Computed values

With DFT-r2SCAN, we obtain for W₂NiIr₄Ga in I4/mmm, #139 a shear modulus G of 152 GPa and a tensile modulus of 388 GPa.
With DFT-PBE, we obtain for ErVB₃ in P2₁/m, #11 a shear modulus G of 162 GPa and a tensile modulus of 375 GPa.
Calculations on Sc₂Ni₃GaSi₄ in Ibam, #72 with DFT-r2SCAN yield a shear modulus G of 67 GPa and a tensile modulus of 174 GPa.
Experimentally, As4O6 (Fd-3m) has a volume of 16.97 Å³/atom (295 K, diffraction). Calculations on arsenolite (arsenic trioxide) with r²SCAN+D4 yield a mean atomic volume of 16.6 Å^3/atom.